Computed values

## rhombohedral Bi1 O3 Sr1 in #148
HSE06 hybrid DFT results
average volume per atom: 15.6 Å³ per atom
measured: Bi1 O3 Sr1 (P21/c): volume = 15.38 Å³/atom (diffraction)

## rhombohedral Mn1 Pt3 Sb8 in #148
DFT (PBEsol) results
remark: not the ground state
lowest zone-centre optic mode frequency (negative when imaginary): 58.52 cm⁻¹